* SrNbSbO6 [P312]: r²SCAN volume 15 Å³ per atom
* TaWMo2 [C2/m]: HSE06 calculated band gap 0.0 eV
* trigonal Sn$_3$S$_2$Se$_4$ [P3m1, trigonal], -1% uniaxial strain along [0001]: DD-RSH-CAM calculated band gap 1.5 eV
* trigonal Be$_2$MgN$_2$ [P-3m1, trigonal]: AM05 calculated band gap 4.0 eV
* rhombohedral Cu$_4$SrP$_2$ [R-3m, rhombohedral]: HSE12s calculated band gap 0.0 eV
* tetragonal Pt$_4$Ta$_3$ [I4/mmm, tetragonal]: LAK (remark: doubtful: it includes the strain energy of another functional's geometry) energy of formation -0.8 eV per atom
* Li3Ga [Fm-3m], -2.4% biaxial strain in the (110) plane: PBEsol density of states within about 0.2 eV of the Fermi level 0.382 states/eV per atom, mean Fermi velocity 8.243 10⁵ m/s, energy relative to the unstrained cell 4.042 meV/atom, mean in-plane stress, positive in tension -1.863 GPa
* TaNb2V2Mo [Cmmm]: HSE06 calculated band gap 0.0 eV
* tetragonal Si$_4$C$_3$Ge [I-42m, tetragonal], at 2.5 GPa: r²SCAN volume 12 Å³ per atom
* tetragonal PbScO$_2$Cl [I4mm, tetragonal]: r²SCAN (remark: doubtful) mean electron mass 1.93 electron masses
* tetragonal Al$_2$W$_3$ [P4/mbm, tetragonal], on the lattice of Ta3Al2: HISS+SOC calculated band gap 0.0 eV
* orthorhombic cobalt monoboride (CoB) [Cmcm, orthorhombic], +2.25% shear strain between [010] and [100]: MACE-MPA-0 (machine-learned potential) lowest optical phonon at the zone centre (negative if imaginary) 193.9 cm⁻¹
* cubic AlIrRuMg [F-43m, cubic]: PBEsol energy of formation -0.4 eV per atom
* CaAg2S2 [P-3m1]: PET-MAD-S 1.6 (machine-learned potential) elastic constant C44 23.12 GPa, Poisson's ratio (Hill average) 0.342, longitudinal speed of sound in a polycrystal 4.209 km/s, transverse speed of sound in a polycrystal 2.063 km/s, elastic Debye temperature 250.6 K
* triclinic GaHgBr$_4$ [P-1, triclinic]: HSE06+D3(BJ) lowest optical phonon at the zone centre (negative if imaginary) 21.44 cm⁻¹
* beta-LiAl [Fd-3m], +1.5% biaxial strain in the (110) plane: r²SCAN+D3(BJ)-ATM (remark: doubtful: the differences between the cells may be largely numerical noise or rounding) resistivity times mean free path, ρλ (mean over directions) 42.10 10⁻¹⁶ Ω m²
* MgAl2O4 spinel [Fd-3m]: WC calculated smallest direct gap 5.311 eV
* tetragonal B$_3$As$_2$Sb [I-4m2, tetragonal], at 10 GPa: r²SCAN (remark: without LO-TO splitting) top optical phonon 749 cm⁻¹
* orthorhombic ordered BaSe$_{0.25}$Te$_{0.75}$ [Pmmm, orthorhombic], -0.8% biaxial strain in the (001) plane: PBEsol static permittivity 14
* WPdPt [Cmcm], +2.4% biaxial strain in the (100) plane: EAM (force field) volume 17 Å³ per atom
* Na3LiH4Se4 [P1]: HSEsol calculated band gap 3.6 eV
* rhombohedral potassium bismuth disulfide (KBiS$_2$) [R3m, rhombohedral]: PBEsol volume 27 Å³ per atom [experimental value: KBiS2 (R-3m): volume = 27.18 Å³/atom (293 K, diffraction)]
* Ga3BP3Sb [Amm2]: HSE06 longitudinal speed of sound in a polycrystal 6.136 km/s, transverse speed of sound in a polycrystal 3.685 km/s, elastic Debye temperature 448.7 K
* tetragonal GaAuTe$_2$ [I-42d, tetragonal], +2.4% uniaxial strain along [110]: r²SCAN0 energy relative to the unstrained cell 3.413 meV/atom, uniaxial stress, positive in tension 1.538 GPa
* Ruddlesden-Popper Zn$_2$K$_3$F$_7$, +0.8% biaxial strain in the (100) plane: r²SCAN lattice constant c 21.26 Å, density 3.620 g/cm³, mean distance to the nearest neighbour 2.197 Å, shortest distance from Zn to its first shell of neighbours 2.014 Å, longest distance from Zn to its first shell of neighbours 2.047 Å, strain normal to the (100) plane -0.529 % [experimental value: unstrained Zn2K3F7 (Sr3Ti2O7 type, I4/mmm): a = 4.063, c = 21.22 Å]
* orthorhombic yttrium orthoniobate (YNbO$_4$) [Cmcm, orthorhombic]: WC mean electron mass 0.92 electron masses
* α-Ti [P63/mmc], +5.4% shear strain between [0001] and [11-20]: r²SCAN density of states within about 0.2 eV of the Fermi level 0.985 states/eV per atom, mean Fermi velocity 2.976 10⁵ m/s, Drude plasma energy (mean over directions) 3.874 eV, resistivity times mean free path, ρλ (mean over directions) 11.87 10⁻¹⁶ Ω m², energy relative to the unstrained cell 8.556 meV/atom, shear stress 2.806 GPa [experimental value: unstrained Ti (P63/mmc): plasma energy = 2.52 eV (Drude fit by eye to infrared optical constants)]
* tetragonal Zn$_3$Pt$_2$Nb [P4/mmm, tetragonal]: AM05 energy of formation -0.4 eV per atom
* monoclinic CdCu$_2$SiS$_2$Te$_2$ [C2, monoclinic], +2% uniaxial strain along [001], other dimensions held: DD-r²SCANH calculated band gap 1.6 eV
* rhombohedral Ta$_3$ZrO$_6$ [R-3, rhombohedral]: SevenNet-0 (machine-learned potential) energy of formation -2.7 eV per atom
* trigonal Zn$_3$CdMg$_2$S$_6$ [P3m1, trigonal]: HSE06 calculated smallest direct gap 1.934 eV
* rhombohedral NbZrHfN$_2$ [R3m, rhombohedral]: r²SCAN+SOC density of states within about 0.2 eV of the Fermi level 0.353 states/eV per atom